Calculated properties

compound  space group  system  lab value  theory  remark  result
W2Ti2S3Se5  P3m1  -  -  GFN1-xTB (tight binding)  without LO-TO splitting  highest zone-center phonon frequency 407 cm-1
Ta4Nb4As3P5  Pm  +0.8% uniaxial strain along [100]  -  r²SCAN+rVV10  -  theoretical band gap 0.0 eV
MgGeN2  R-3m  -  -  LAK  -  volume 10 Å³/atom
AsMg$_{2}$Te$_{2}$  P6$_{3}$/mmc  at a pressure of 6 GPa  -  GGA-PBEsol  -  volume 22 Å³/atom
GeSi$_{5}$  P3m1  -  -  Tersoff (force field)  without LO-TO splitting  highest zone-center phonon frequency 527 cm-1
O$_{6}$Sb$_{2}$Sn  R3  +1.5% strain along [11$\bar{2}$0], no Poisson relaxation  -  PBE+D3(BJ)  doubtful  hole mass (harmonic mean over directions) 2.533 m_e
platinum telluride PtTe  R$\bar{3}$m  +1.5% biaxial strain parallel to (0001)  -  rev-vdW-DF2  -  strain normal to the (0001) plane -1.971 %
SiGe  P63/mmc  +1.2% uniaxial strain along [11-20]  -  GGA-PBEsol  doubtful: the gap is so narrow that the bands may be inverted  hole mass (harmonic mean over directions) 0.171 m_e
ordered Hf$_{0.5}$Zr$_{0.5}$S$_{2}$  P2$_{1}$/m  -  -  SevenNet-l3i5 (machine-learned potential)  -  formation energy -1.5 eV/atom
Pt10HgPbSi2  Pmmm  -1.5% biaxial strain in the (100) plane  -  GGA-PBEsol  -  density of states within about 0.4 eV of the Fermi level 0.447 states/eV per atom; energy relative to the unstrained cell 5.279 meV/atom; mean in-plane stress, positive in tension -3.520 GPa
NaLiHfMoO6  R3  -  -  PET-MAD-S 1.6+D3(BJ) (machine-learned potential)  -  shear modulus (Hill average) 58.23 GPa; Young's modulus (Hill average) 146.1 GPa; elastic constant C11 181.7 GPa; elastic constant C12 51.79 GPa; elastic constant C13 57.86 GPa; elastic constant C33 194.4 GPa
molybdenum telluride MoTe$_{2}$  -  nanosheet  -  HSE06@PBE  -  theoretical band gap 1.6 eV
nickel bismuth tin oxide NiBi$_{2}$SnO$_{6}$  Cm  -  -  BLYP  not the ground state  net magnetic moment 0.2 μB/atom
Mo2SeTe3  Pm  -  -  DFT-LDA  -  volume 24 Å³/atom
tantalum vanadium germanide TaVGe$_{2}$  R$\bar{3}$m  -  -  TPSS  not the ground state  net magnetic moment 0.3 μB/atom
cubic BaO$_{3}$Sn  -  -  smallest direct gap = 3.1 eV (cubic perovskite, single crystal, optical transmission)  AM05  -  theoretical smallest direct gap 0.726 eV